Compound; Symmetry; System; Theory; Remark; Result; measured
CuPt-ordered Ga₀.₅Al₀.₅As; R3m, #160; ε_[1-100] = +1.5%, uniaxial; PET-OMat-S (machine-learned potential); -; "energy relative to the unstrained structure 1.729 meV atom⁻¹; uniaxial stress σ (positive in tension) 1.550 GPa"; -
TaMo₃As₄; P-6m2, #187; +2% axial strain along [0001] at fixed cross-section; MS2; -; average DOS within approximately ±0.2 eV of the Fermi level 0.368 states/eV per atom; -
Sn₃S₅Se; P3m1, #156; -; PBEsol+D3(BJ); -; electron effective mass m* 0.35 m_0; -
BaAg₂S₂; P-3m1, #164; -; MACE-MPA-0 (machine-learned potential); -; average volume per atom 24.8 Å^3/atom; volume 23.97 Å³/atom (diffraction)
MgZnO2; P3m1; +2% biaxial strain in the (0001) plane; WC; -; calculated Eg^dir 1.701 eV; MgZnO2 (alloy, P63mc): band gap 4.5 eV (film)
ordered Si₀.₅Ge₀.₂₅Sn₀.₂₅; P3m1, #156; -3% biaxial strain parallel to (0001); GFN1-xTB (tight binding); -; lowest Γ-point phonon frequency excluding acoustic modes (imaginary reported as negative) 33.81 cm^-1; -
Sc₂AgGeN₄; P-6m2, #187; strained +1.5% in shear between [0001] and [11-20]; DFT-PBE; doubtful; average DOS within approximately ±0.2 eV of the Fermi level 0.218 states/eV per atom; -
LaYGa₂O₆; I-42m, #121; in the LaYAl₂O₆ lattice; DFT (LDA); -; calculated Eg^dir 3.790 eV; -
TlSr₂AsCl₂; P-6m2, #187; in the KSr₂AsCl₂ lattice; DFT-PBE; doubtful: the gap is so narrow that the bands may be crossed or inverted; calculated Eg^dir 0.176 eV; -
2H-SiC; -; strained +1.12% in shear between [0001] and [1-100]; HSE06@PBE; -; calculated Eg^dir 5.075 eV; unstrained SiC (3C, F-43m): smallest direct gap 6.0 eV (298 K)
RbBa₄Sb₃O; I4/mcm, #140; in the KBa₄Sb₃O lattice; HSEsol; -; calculated Eg^dir 1.645 eV; -
SrFePbBi; I4/mmm, #139; -; DFT-PBE; -; calculated energy gap 0.00 eV; -
K₂TaCl₆; Fm-3m, #225; -; SevenNet-l3i5 (machine-learned potential); -; average volume per atom 29.5 Å^3/atom; volume 27.72 Å³/atom (293 K, diffraction)
Hg₈SSe₃Te₄; C2/m, #12; -; optB88-vdW; -; average DOS within approximately ±0.4 eV of the Fermi level 0.490 states/eV per atom; -
Cu₂InGaO₄; P-3m1, #164; -; DFT-PBE; -; average volume per atom 13.0 Å^3/atom; -
Ta₂W₃VC₆; Cm, #8; -; DFT (r2SCAN); -; "shortest V–neighbor distance in the first coordination shell 2.148 Å; d_max from V to its first coordination shell 2.224 Å"; -